Computed values

In the lab, Ag2CdSiS4 (Pmn21) shows a band gap of 2.56 eV (powder, diffuse reflectance). HSE06 gives Ag2CdSiS4 [I-42m] a computed band gap of 2.10 eV. VASP (PBEsol with hybrid band edges) predicts that BAs (dopant: Be, doping density: 10^18.8/cm³, growth: 900 °C at anion share 1) (remark: an upper limit) has a log10 of the compensating charge per cm³ of 12. r2SCAN gives SrCeCu2O4 [C2/c] a volume of 17.1 Å³/atom. r2SCAN predicts that BaNiSi3O9 [P-6c2] has a formation energy of -2.60 eV/atom.